DFT results

According to r²SCAN+D4, niobium oxide tribromide [Imm2, #44] has a formation energy of -1.57 eV per atom. Experiment gives NbOBr3 (phase not stated) a formation enthalpy of -179.3 kcal/mol (298 K).
According to DFT-r2SCAN, CsWB3O8 [P1] has a formation energy of -2.46 eV per atom.
At the DFT-r2SCAN level, Sn$_{2}$BaS$_{2}$ [P$\bar{3}$m1, #164] shows a formation energy of -1.13 eV per atom.
According to DFT-r2SCAN, dicesium sulfide [Fm$\bar{3}$m, #225] has a formation energy of -1.23 eV per atom. Experimentally, Cs2S (Pnma) has a formation enthalpy of -360 kJ/mol (298 K).
According to DFT-r2SCAN, Sn(SeO3)2 [P21/c] has a formation energy of -1.14 eV per atom.
According to DFT-r2SCAN, BiMg$_{2}$Li [Fm$\bar{3}$m, #225] has a formation energy of -0.10 eV per atom.
At the r²SCAN+rVV10 level, LiSCN [Pmmn] shows a formation energy of -0.41 eV per atom.
At the DFT-HSE06 level, Cs2KCa2F7 [I4/mmm] shows a formation energy of -3.42 eV per atom.
At the rev-vdW-DF2 level, TaWAs4 [Cm] shows a formation energy of -0.26 eV per atom.
At the r²SCAN+rVV10 level, CuLaP [P$\bar{6}$m2, #187] shows a formation energy of -1.12 eV per atom.
At the DFT-r2SCAN level, HfSi [Cmcm] shows a formation energy of -0.85 eV per atom. Measurements on HfSi (Pnma) find a formation enthalpy of -34 kcal/mol (298 K, listed as formation energy).
According to r²SCAN+rVV10, YOCl [R-3m] has a formation energy of -3.50 eV per atom. In experiments on YOCl (P4/nmm), the formation enthalpy is -1005 kJ/mol (powder, 298 K, solution calorimetry in 4 N HCl).
At the DFT-r2SCAN level, Ga$_{3}$InHg [I4mm, #107] shows a formation energy of 0.08 eV per atom.
According to r²SCAN+rVV10, LaPbTlCl$_{6}$ [P$\bar{6}$, #174] has a formation energy of -2.05 eV per atom.
At the DFT-r2SCAN level, RbSiF$_{5}$ [R32, #155] shows a formation energy of -3.41 eV per atom.
According to DFT-HSE06, ordered GaSb$_{0.2}$P$_{0.8}$ [Imm2, #44] has a formation energy of -0.43 eV per atom.
According to r²SCAN+rVV10, Pb$_{2}$Cs$_{2}$O$_{3}$ [R$\bar{3}$m, #166] has a formation energy of -1.42 eV per atom.
According to DFT-r2SCAN, YSbSe [P4/nmm] has a formation energy of -1.53 eV per atom.
At the DFT-r2SCAN level, ReAlGe [P4/nmm] shows a formation energy of -0.23 eV per atom.
According to r²SCAN+rVV10, Nb$_{3}$RbO$_{8}$ [Cmcm, #63] has a formation energy of -2.88 eV per atom.
According to DFT-r2SCAN, ScMgPt2 [P4/mmm] has a formation energy of -1.14 eV per atom.
According to vdW-DF-cx, Ba2AsBr [R-3m] has a formation energy of -1.67 eV per atom.
According to r²SCAN+D3, AlCaSiH [P$\bar{3}$m1, #164] has a formation energy of -0.47 eV per atom.
At the r²SCAN+rVV10 level, LaGeI [P-3m1] shows a formation energy of -1.29 eV per atom.
At the DFT-r2SCAN level, ReVO$_{6}$ [I4, #79] shows a formation energy of -1.97 eV per atom.
According to DFT-r2SCAN, diboron trioxide [I$\bar{4}$3d, #220] has a formation energy of -2.44 eV per atom. Experimentally, B2O3 (phase not stated) has a formation enthalpy of -302 kcal/mol (298 K, crystalline).
According to DFT-r2SCAN, Ru$_{2}$YB$_{2}$ [P6$_{2}$22, #180] has a formation energy of -0.54 eV per atom.
At the DFT-r2SCAN level, Sm$_{2}$VO$_{8}$P [Pc, #7] shows a formation energy of -3.25 eV per atom.
According to r²SCAN+rVV10, CoTa$_{3}$Hf$_{3}$Te$_{2}$ [P$\bar{6}$2m, #189] has a formation energy of -0.32 eV per atom.
At the HSE06+D3 level, ordered AgGaTe$_{0.5}$Se$_{1.5}$ [C2, #5] shows a formation energy of -0.47 eV per atom.
According to r²SCAN+rVV10, Rb2PbBr6 [I4/m] has a formation energy of -1.25 eV per atom.
At the r²SCAN+rVV10 level, BaPoO$_{3}$ [Pnma, #62] shows a formation energy of -2.03 eV per atom.